First-principles data

compound & space group & system & functional & result & experimental value \\
\hline
C2 Hf1 Si1 & P6$_{3}$mc & uniaxial [11$\bar{2}$0] strain of +3%, laterally clamped & optB88-vdW & calculated smallest direct gap 1.262 eV & - \\
Bi2 Te3 & - & free-standing 2D crystal, isotropic in-plane strain of +1% & DFT-PBE & lowest optical phonon at the zone centre (negative if imaginary) 37.12 cm⁻¹ & - \\
fluorite-type PtGa2 & Fm-3m & - & vdW-DF-cx & volume 18 Å³ per atom & volume 17.21 Å³/atom (diffraction) \\
C1 Hf4 N5 Zr2 & Cm & - & MACE-MPA-0 (machine-learned potential) & formation energy -1.7 eV per atom & - \\
Ca1 H1 Mg1 N1 & I4$_{1}$md & - & PET-OMAD-S+D3(BJ) (machine-learned potential) & formation energy -0.8 eV per atom & - \\
Nb1 P4 & P4/mmm & - & DFT-PBE & density 4.297 g/cm³; mean distance to the nearest neighbour 2.303 Å; lattice constant a 5.122 Å; lattice constant c 3.193 Å; mean distance from the P site to its 5 nearest neighbours 2.508 Å & - \\
B20 CoSi & - & -1% uniaxial deformation along [001] & PET-OMat-S (machine-learned potential) & energy relative to the unstrained cell 0.975 meV/atom; uniaxial stress, positive in tension -2.931 GPa & - \\
YF3 & Pm-3m & started as R32 & DFT-PBEsol & calculated band gap 7.3 eV & - \\
K2 Nb1 O6 Ta1 & R3m & pressure: 6 GPa & DFT-PBE & mean electron effective mass 0.46 electron masses & - \\
Fe1 Mn2 Pt1 & F$\bar{4}$3m & - & DFT-PBEsol & net magnetic moment 1.9 μB per atom & - \\
B2 AgZn & - & - & DFT-PBE & density 8.896 g/cm³; mean distance to the nearest neighbour 2.759 Å; lattice constant a 3.186 Å; mean distance from the Ag site to its 8 nearest neighbours 2.759 Å & a = 3.162 Å (CsCl type (B2)) \\
rock-salt TaC & Fm-3m & - & DFT-r2SCAN & volume 11 Å³ per atom & volume 11.04 Å³/atom (diffraction) \\
PbIn2Te4 & - & sheet & DFT-r2SCAN & formation energy -0.4 eV per atom & - \\
Pd2PSb2Cl & P21 & - & PET-OMat-S (machine-learned potential) & bulk modulus 75 GPa & - \\
Mn1 Ni1 Te2 & P$\bar{3}$m1 & - & SevenNet-0 (machine-learned potential) & formation energy -0.2 eV per atom & - \\
Cu1 Pb3 Zr5 & P6$_{3}$/mcm & (0001) biaxial strain, ε = +0.5% & DFT-PBE & strain normal to the (0001) plane -0.269 % & - \\